Calculated properties

crystal	symmetry	system	theory	remark	result	expt.
rhombohedral SnZnN2	#166	on the lattice of ZnGeN2	PBE+D3(BJ)	without LO-TO splitting	highest phonon wavenumber at q = 0 (without LO–TO splitting) 670 cm^-1	-
cubic ordered AlSb0.25As0.75	#215	-	r²SCAN	-	bulk modulus B0 70 GPa	-
Sc2Ge2Se5	P-3m1	-	rev-vdW-DF2	-	ρ 4.950 g/cc; average nearest-neighbour interatomic distance 2.721 Å; cell parameter a 3.916 Å; c 15.92 Å; first-shell ⟨d⟩ at the Se site 2.775 Å	-
trigonal AlGaBN3	#156	at 8 GPa	GGA-PBE	-	cell volume per atom 9 Å^3/atom	-
monoclinic Zn3Cd3STe5	#8	-1.5% biaxial strain in the (001) plane	GGA-PBEsol	-	calculated E_gap 0.6 eV	-
trigonal CdPbSeTe	#156	-	GGA-PBEsol	-	cell volume per atom 35 Å^3/atom	-
WTe2	-	two-dimensional structure	HSE	doubtful: this k-mesh is coarse for a metal	electron work function 4.6 eV	-
trigonal ordered AlP0.5As0.5	#156	-3% uniaxial strain along [0001]	GGA-PBEsol	without LO-TO splitting	highest phonon wavenumber at q = 0 (without LO–TO splitting) 429 cm^-1	-
CuBr	-	two-dimensional structure	HSE	-	calculated minimum direct band gap 3.206 eV	-
L12 Pd3Ti	-	-	revPBE	-	cell volume per atom 15 Å^3/atom	volume 13.94 Å³/atom (diffraction)
Y4BiAsO4	C2/m	-4.5% uniaxial strain along [010]	vdW-DF	-	mean density of states in a window of roughly ±0.2 eV centred on EF 0.147 states/eV per atom; strain energy Es 11.93 meV/atom; σ_uniaxial (tensile > 0) -4.136 GPa	-
w-BN	P63mc	+1.6% biaxial strain in the (11-20) plane	GLLB-SC	-	harmonic mean of the directional hole effective masses 0.623 m_e	-